{"compound": "Hf₆PtAl₂", "space_group": "P6̄2m", "system": "under an applied pressure of 8 GPa", "method": "r²SCAN", "lowest zone-center optical phonon frequency (negative if imaginary) [cm^-1]": 88.91}
{"compound": "TaTiSi", "space_group": "I4/mmm", "method": "PBEsol", "lowest zone-center optical phonon frequency (negative if imaginary) [cm^-1]": 101.5, "basal-plane resistivity due to electron-phonon scattering at 300 K [uOhm cm]": 16.92, "phonon resistivity ρ_ph parallel to c at T = 300 K [uOhm cm]": 34.66, "electron-phonon coupling strength λ": 0.321, "300 K electron mean free path [nm]": 6.756}
{"compound": "RuIrPbO6", "space_group": "P312", "system": "at 8 GPa", "method": "r²SCAN", "lowest zone-center optical phonon frequency (negative if imaginary) [cm^-1]": -30.92}
{"compound": "TiPt₆Pd", "space_group": "P4/mmm", "system": "+2% biaxial strain parallel to (001)", "method": "HSE06", "lowest zone-center optical phonon frequency (negative if imaginary) [cm^-1]": 87.85}
{"compound": "Nb₃Ru₄Cu", "space_group": "I4/mmm", "method": "PBEsol", "lowest zone-center optical phonon frequency (negative if imaginary) [cm^-1]": 81.03, "basal-plane resistivity due to electron-phonon scattering at 300 K [uOhm cm]": 34.89, "phonon resistivity ρ_ph parallel to c at T = 300 K [uOhm cm]": 33.25, "electron-phonon coupling strength λ": 0.627, "300 K electron mean free path [nm]": 13.53}
{"compound": "sphalerite (ZnS)", "system": "uniaxial [001] strain of +1%", "method": "PBEsol", "lowest zone-center optical phonon frequency (negative if imaginary) [cm^-1]": 278.7, "relative permittivity ε_r (electronic contribution, averaged over directions)": 6.066, "n_∞ (orientational average)": 2.463, "refractive index difference n_e − n_o": 0.011, "measured": "unstrained ZnS (F-43m): electronic permittivity = 5.13; unstrained ZnS (wurtzite, P63mc): size of the birefringence = 0.004 (single crystal, at 1400 nm); unstrained ZnS (β, cubic, F-43m): refractive index = 2.368 (single crystal, at 589 nm)"}
{"compound": "Ca₃SeC₃", "space_group": "P6̄m2", "method": "SG4", "lowest zone-center optical phonon frequency (negative if imaginary) [cm^-1]": 80.40, "relative permittivity ε_r (electronic contribution, averaged over directions)": 5.923, "n_∞ (orientational average)": 2.434}
{"compound": "Mg₄Bi₂AsPO₁₂", "space_group": "Amm2", "system": "under an applied pressure of 6 GPa", "method": "r²SCAN", "lowest zone-center optical phonon frequency (negative if imaginary) [cm^-1]": -60.94, "relative permittivity ε_r (electronic contribution, averaged over directions)": 3.452, "n_∞ (orientational average)": 1.858}
{"compound": "Mg₂Cd₃Se₅", "space_group": "R3̄m", "system": "+5.4% [11̄00]/[112̄0] shear strain", "method": "HSE06", "lowest zone-center optical phonon frequency (negative if imaginary) [cm^-1]": 31.44}
{"compound": "C₂HgN₂S₂", "space_group": "C2/m", "system": "under an applied pressure of 1 GPa", "method": "r²SCAN+D3(BJ)", "lowest zone-center optical phonon frequency (negative if imaginary) [cm^-1]": 29.93}
{"compound": "LaYO₃", "space_group": "P3m1", "system": "-2.25% biaxial strain parallel to (0001)", "method": "r²SCAN", "lowest zone-center optical phonon frequency (negative if imaginary) [cm^-1]": 119.5, "lattice thermal conductivity (κ_xx + κ_yy + κ_zz)/3 at 300 K [W/m·K]": 5.460, "κ_L (⊥ c, 300 K) [W/m·K]": 5.505, "lattice thermal conductivity in the c direction at 300 K [W/m·K]": 5.371, "average lattice thermal conductivity of the isotopically pure crystal at 300 K [W/m·K]": 5.462}
{"compound": "Zr₃SeS₅", "space_group": "R3", "system": "-0.5% biaxial strain parallel to (0001)", "method": "PET-OMAD-S+D3(BJ) (machine-learned potential)", "lowest zone-center optical phonon frequency (negative if imaginary) [cm^-1]": 78.56}
{"compound": "Lu₄N₃", "space_group": "I4/mmm", "method": "SevenNet-0 (machine-learned potential)", "lowest zone-center optical phonon frequency (negative if imaginary) [cm^-1]": 105.0}
{"compound": "Hg₂Pb₂AsP₂Sb", "space_group": "C2", "system": "at the lattice parameters of Cd₂Pb₂AsP₂Sb", "method": "PET-MAD-S 1.6 (machine-learned potential)", "lowest zone-center optical phonon frequency (negative if imaginary) [cm^-1]": 26.76}
{"compound": "Y₂Hf₂O₇ pyrochlore", "method": "PBEsol", "lowest zone-center optical phonon frequency (negative if imaginary) [cm^-1]": 46.64, "relative permittivity ε_r (electronic contribution, averaged over directions)": 4.609, "n_∞ (orientational average)": 2.147, "refractive index difference n_e − n_o": 0.000}
{"compound": "AuIn₃P₂Se₂", "space_group": "P4̄m2", "method": "r²SCAN", "lowest zone-center optical phonon frequency (negative if imaginary) [cm^-1]": -25.28}
{"compound": "Cs3K2AgSb2", "space_group": "R-3m", "system": "-3% biaxial strain in the (0001) plane", "method": "PET-OMAD-S (machine-learned potential)", "lowest zone-center optical phonon frequency (negative if imaginary) [cm^-1]": 40.25}
{"compound": "Mg2AsP3", "space_group": "C2", "method": "PBEsol", "lowest zone-center optical phonon frequency (negative if imaginary) [cm^-1]": 106.7}
{"compound": "CdHgZn₂Te₄", "space_group": "P4̄2m", "method": "PBEsol", "lowest zone-center optical phonon frequency (negative if imaginary) [cm^-1]": 27.66}
{"compound": "As₂SSe₂", "space_group": "R3̄m", "system": "+1.5% biaxial strain parallel to (0001)", "method": "LDA", "lowest zone-center optical phonon frequency (negative if imaginary) [cm^-1]": 64.54}
{"compound": "γ-N", "system": "under an applied pressure of 3 GPa", "method": "rVV10", "lowest zone-center optical phonon frequency (negative if imaginary) [cm^-1]": 87.40}
{"compound": "CaPdCu₄", "space_group": "F4̄3m", "method": "PBEsol", "lowest zone-center optical phonon frequency (negative if imaginary) [cm^-1]": 94.50}
{"compound": "Ta₂CrIr", "space_group": "P4/mmm", "method": "HSEsol", "lowest zone-center optical phonon frequency (negative if imaginary) [cm^-1]": 113.7}
{"compound": "Ge₇STe₆", "space_group": "R3̄m", "method": "MACE-MPA-0 (machine-learned potential)", "lowest zone-center optical phonon frequency (negative if imaginary) [cm^-1]": -93.74}